DFT results

germanium(IV) nitride (I-43d, #220)
functional: r2SCAN, at 300 K with vibrations
volume at 300 K with vibrations by r2SCAN: 11.34 Å³ per atom

Al1 P2 Rb1 Si7 (P2_1/m, #11)
functional: HSE06
energy of formation: -0.2 eV per atom

PdCuGe (P-62m), (11-21) surface
functional: r2SCAN
surface energy: 0.8 J/m²

Gd3 O6 Sc1 (Ia-3, #206), temperature: 300, mass of: Sc, mass: 157.2
functional: Boltzmann equation in PET-OMat, on a structure that the potential relaxed and DFT didn't, with Sc's mass set to 157.2
share of the lattice thermal conductivity that is tunnelling between modes at 300 K by the Boltzmann equation in a learned potential, with one element's mass changed: 14.44 %
share of the heat-carrying phonons' scattering that is by four-phonon collisions at 300 K by the Boltzmann equation in a learned potential, with one element's mass changed: 4.4 %
free path beyond which half of the heat is carried at 300 K by the Boltzmann equation in a learned potential, with one element's mass changed: 64.4 nm
lattice thermal conductivity along a at 300 K by the Boltzmann equation in a learned potential, with one element's mass changed: 4.98 W/(m K)
lattice thermal conductivity along b at 300 K by the Boltzmann equation in a learned potential, with one element's mass changed: 4.98 W/(m K)
lattice thermal conductivity along c at 300 K by the Boltzmann equation in a learned potential, with one element's mass changed: 4.98 W/(m K)

WSiO4 (Cc)
functional: r2SCAN+U
net moment: 0.0 μB per atom

Hf2TiO6 (P42/mnm)
functional: r2SCAN+U
volume: 12 Å³ per atom

GeSiS4 (I-4)
functional: TASK
calculated excess of the least direct gap over the band gap in TASK: 0.21 eV

Ba1 Cd1 O6 Ti2 (Fm-3m, #225)
functional: HSE06
net moment: 0.0 μB per atom

Ba4 In2 Se5 (R-3m, #166)
functional: a learned potential, on a structure that the potential relaxed and DFT didn't
volume by a learned potential, on a structure that it relaxed and DFT didn't: 33.45 Å³ per atom
formation energy by a learned potential, on a structure that it relaxed and DFT didn't: -1.817 eV per atom
energy above rivals by a learned potential, on a structure that it relaxed and DFT didn't: 48 meV per atom

Cu1 La1 O8 W2 (P-1, #2)
functional: HSE06
calculated band gap: 2.7 eV

ordered CsSn0.5Ge0.5 (P-42c, #112), (110)-oriented surface
functional: r2SCAN
surface energy: 0.2 J/m²

calcium metavanadate (Pbcn, #60)
functional: r2SCAN+U
bulk modulus: 111 GPa
experimental value: CaV2O6 (C2/m): bulk modulus = 49.1 GPa (powder, high-pressure synchrotron X-ray diffraction)